CN2OS2 (P212121, no. 19) / HSE06+D3(BJ) / ΔHf 0.19 eV/atom
rutile SnO2 (P42/mnm), -3% uniaxial strain along [001] / rigid-ion Morse (force field) / average volume per atom 11.8 Å3/atom; vs expt.: unstrained SnO2 (P42/mnm): volume = 11.97 Å³/atom (diffraction)
PtFe2 (Cmmm, no. 65), on the lattice of Fe2Co / HSE06 / calculated band-gap energy 0.00 eV
Pb3C2Ge (Imm2, no. 44) / LDA / calculated band-gap energy 0.00 eV
Al4InN2P3 (R3m, no. 160), +3% biaxial strain in the (10-10) plane / SevenNet-l3i5 (machine-learned potential) (remark: without LO-TO splitting) / top zone-centre optical mode 640 cm^-1
gallium(III) phosphide (I4/m, no. 87), at 1 GPa / SOGGA / average volume per atom 17.0 Å3/atom; vs expt.: GaP (F-43m) at ambient pressure: volume = 20.24 Å³/atom (diffraction)
aluminium niobate (Cmmm, no. 65) / HSE06 / calculated band-gap energy 3.05 eV
Ru3WTaTi (P3m1, no. 156) / r2SCAN+SOC / near-Fermi-level density of states (DOS, window half-width ≈ 0.2 eV) 1.176 states/eV per atom
V2Se5 (P21/m, no. 11) / r2SCAN+D3(BJ) / near-Fermi-level density of states (DOS, window half-width ≈ 0.4 eV) 0.368 states/eV per atom / spin polarization near the Fermi level 45.81 % / largest atomic spin magnetic moment 1.411 Bohr magnetons
SnInAgTa (Pmmm, no. 47) / PBEsol / bulk modulus 118 GPa
TiPtTe4 (P-3m1) / rSCAN (remark: doubtful: it includes the strain energy of another functional's geometry) / ΔHf -0.61 eV/atom
TlTeS (Cmcm, no. 63), at 4.5 GPa / r²SCAN (remark: without LO-TO splitting) / top zone-centre optical mode 228 cm^-1
In2Ga2S3Se (R3m), -1% biaxial strain in the (0001) plane / r2SCAN0 / calculated band-gap energy 2.76 eV
Nb2YK2CsO8 (P-3m1, no. 164) / PBEsol / low-frequency dielectric constant 11.5
ScPdCu4 (F-43m) / PET-OMat-S (machine-learned potential) / ΔHf -0.34 eV/atom
B1 zirconium mononitride, +2.4% uniaxial strain along [001] / LDA / near-Fermi-level density of states (DOS, window half-width ≈ 0.2 eV) 0.328 states/eV per atom / average Fermi velocity 10.14 10⁵ m/s / intraband plasma frequency ωp (isotropic average) 8.902 eV / ħω_p,ab 8.997 eV / free-carrier plasma energy in the c direction 8.707 eV / mean ρ0 × λ over crystal directions 6.590 10⁻¹⁶ Ω m²; vs expt.: ZrN (Fm-3m): plasma energy = 7.66 eV (film, 295 K, Drude-Lorentz fit to published optical spectra), plasma energy = 7.35 eV (film, 295 K, Drude-Lorentz fit to published optical spectra)
Zn4SSe2Te (R3m, no. 160) / r²SCAN / lowest zone-centre optic mode frequency (negative when imaginary) 39.20 cm^-1
CsRbGe2F6 (Pm) / HSE06 / ΔHf -2.54 eV/atom
Mg2SrBaSeS3 (Pmm2, no. 25) / WC / conduction-band effective mass 0.47 m0
ordered SrS0.2Se0.8 (I4/mmm, no. 139) / r2SCAN+D4 / direction-averaged hole mass mh (harmonic mean) 0.495 m0
WTaSSe3 (P3m1, no. 156) / optB88-vdW / ΔHf -0.80 eV/atom
SrPd2GeP (I4mm) / MACE-MPA-0 (machine-learned potential) / average volume per atom 19.1 Å3/atom
Zn4HfSc3 (P4/mmm, no. 123) / MACE-MPA-0 (machine-learned potential) / ΔHf -0.33 eV/atom
TaZrC (C2/m, no. 12) / PBEsol / ΔHf -0.61 eV/atom